Calculated properties

crystal	space group	functional	remark	result	experimental value
trigonal NaLiZnSe₂	P3m1, trigonal	DFT-LDA	-	single-crystal elastic constant C13 21.23 GPa; single-crystal elastic constant C33 55.49 GPa; single-crystal elastic constant C44 19.25 GPa; Poisson's ratio (Voigt–Reuss–Hill average) 0.269; longitudinal acoustic velocity (polycrystalline average) 4.025 km/s; transverse wave speed cT in a polycrystalline solid 2.262 km/s	-
rhombohedral BiRhF₆	R3̄, rhombohedral	r²SCAN	-	single-crystal elastic constant C13 24.33 GPa; single-crystal elastic constant C33 61.37 GPa; single-crystal elastic constant C44 33.72 GPa; Poisson's ratio (Voigt–Reuss–Hill average) 0.227; longitudinal acoustic velocity (polycrystalline average) 2.840 km/s; transverse wave speed cT in a polycrystalline solid 1.687 km/s	-
Be2SSe	I-42d	GGA-PBEsol	-	single-crystal elastic constant C13 59.47 GPa; single-crystal elastic constant C33 144.6 GPa; single-crystal elastic constant C44 74.72 GPa; Poisson's ratio (Voigt–Reuss–Hill average) 0.223; longitudinal acoustic velocity (polycrystalline average) 6.952 km/s; transverse wave speed cT in a polycrystalline solid 4.151 km/s	-
rhombohedral Sr₂PdSe	R3̄m, rhombohedral	GGA-PBEsol	-	single-crystal elastic constant C13 31.05 GPa; single-crystal elastic constant C33 67.56 GPa; single-crystal elastic constant C44 30.07 GPa; Poisson's ratio (Voigt–Reuss–Hill average) 0.275; longitudinal acoustic velocity (polycrystalline average) 3.731 km/s; transverse wave speed cT in a polycrystalline solid 2.080 km/s	-
tetragonal Ga₄AlSb₅	I4̄, tetragonal	GGA-PBEsol	-	single-crystal elastic constant C13 37.89 GPa; single-crystal elastic constant C33 81.46 GPa; single-crystal elastic constant C44 39.12 GPa; Poisson's ratio (Voigt–Reuss–Hill average) 0.253; Vickers hardness predicted by an empirical model 4.669 GPa; longitudinal acoustic velocity (polycrystalline average) 4.202 km/s	-
tetragonal TiTa₂Mn	P4/mmm, tetragonal	HSE	-	single-crystal elastic constant C13 128.1 GPa; single-crystal elastic constant C33 288.5 GPa; single-crystal elastic constant C44 117.4 GPa; Poisson's ratio (Voigt–Reuss–Hill average) 0.271; longitudinal acoustic velocity (polycrystalline average) 5.252 km/s; transverse wave speed cT in a polycrystalline solid 2.946 km/s	-
rhombohedral CdPb₃Se₃Te	R3m, rhombohedral	DFT-LDA	-	single-crystal elastic constant C13 17.40 GPa; single-crystal elastic constant C33 23.49 GPa; single-crystal elastic constant C44 13.43 GPa; Poisson's ratio (Voigt–Reuss–Hill average) 0.353; longitudinal acoustic velocity (polycrystalline average) 2.369 km/s; transverse wave speed cT in a polycrystalline solid 1.128 km/s	-
hexagonal HfLiZn	P6̄m2, hexagonal	GGA-PBEsol	-	single-crystal elastic constant C13 36.55 GPa; single-crystal elastic constant C33 180.2 GPa; single-crystal elastic constant C44 25.15 GPa; direction-averaged ωp 4.355 eV; Drude ħω_p (ab-plane component) 2.671 eV; ωp ∥ c 6.529 eV	-
trigonal Sr₂SCl₂	P3̄m1, trigonal	optB88-vdW	doubtful: it relaxed to a cell whose proportions differ from the given one's by over 8%	single-crystal elastic constant C13 32.12 GPa; single-crystal elastic constant C33 31.25 GPa; single-crystal elastic constant C44 28.41 GPa; Poisson's ratio (Voigt–Reuss–Hill average) 0.309	-
TlGa2AlAs4	I-42m	HSE	-	single-crystal elastic constant C13 47.99 GPa; single-crystal elastic constant C33 104.2 GPa; single-crystal elastic constant C44 50.85 GPa; Poisson's ratio (Voigt–Reuss–Hill average) 0.250; longitudinal acoustic velocity (polycrystalline average) 4.581 km/s; transverse wave speed cT in a polycrystalline solid 2.646 km/s	-
tetragonal PdRh₂Zn	I4̄m2, tetragonal	GGA-PBEsol	-	single-crystal elastic constant C13 178.6 GPa; single-crystal elastic constant C33 315.8 GPa; single-crystal elastic constant C44 116.9 GPa; ωp ∥ c 2.464 eV; ⟨ρλ⟩ (orientational average) 12.21 10⁻¹⁶ Ω m²; basal-plane resistivity scaling figure of merit (ρ0λ) 9.954 10⁻¹⁶ Ω m²	-
Sr3BeN2O	P4/mmm	GGA-PBEsol	-	single-crystal elastic constant C13 41.60 GPa; single-crystal elastic constant C33 181.3 GPa; single-crystal elastic constant C44 17.41 GPa; Poisson's ratio (Voigt–Reuss–Hill average) 0.306; longitudinal acoustic velocity (polycrystalline average) 5.399 km/s; transverse wave speed cT in a polycrystalline solid 2.856 km/s	-
trigonal Ti₃Pt₃Sn₂Si	P3m1, trigonal	GGA-PBEsol	-	single-crystal elastic constant C13 109.0 GPa; single-crystal elastic constant C33 259.5 GPa; single-crystal elastic constant C44 59.49 GPa; Poisson's ratio (Voigt–Reuss–Hill average) 0.322; longitudinal acoustic velocity (polycrystalline average) 4.961 km/s; transverse wave speed cT in a polycrystalline solid 2.541 km/s	-
Mn₂GaC MAX phase	P6₃/mmc, hexagonal	HSE	-	single-crystal elastic constant C13 25.66 GPa; single-crystal elastic constant C33 197.4 GPa; single-crystal elastic constant C44 90.37 GPa; maximum site-projected spin moment 3.171 μB; Poisson's ratio (Voigt–Reuss–Hill average) 0.110; longitudinal acoustic velocity (polycrystalline average) 5.597 km/s	Mn2GaC (P63/mmc): ordered moment 1.51 μB (film, 150 nm, for Mn, 300 K, neutron diffraction)
hexagonal RbBeAs	P6̄m2, hexagonal	HSE	-	single-crystal elastic constant C13 6.56 GPa; single-crystal elastic constant C33 73.39 GPa; single-crystal elastic constant C44 17.74 GPa; Poisson's ratio (Voigt–Reuss–Hill average) 0.200; longitudinal acoustic velocity (polycrystalline average) 4.587 km/s; transverse wave speed cT in a polycrystalline solid 2.809 km/s	-
tetragonal GaAl₂As₂Sb	I4̄m2, tetragonal	GGA-PBEsol	-	single-crystal elastic constant C13 47.41 GPa; single-crystal elastic constant C33 97.59 GPa; single-crystal elastic constant C44 44.61 GPa; Poisson's ratio (Voigt–Reuss–Hill average) 0.265; Vickers hardness predicted by an empirical model 5.379 GPa; longitudinal acoustic velocity (polycrystalline average) 5.033 km/s	-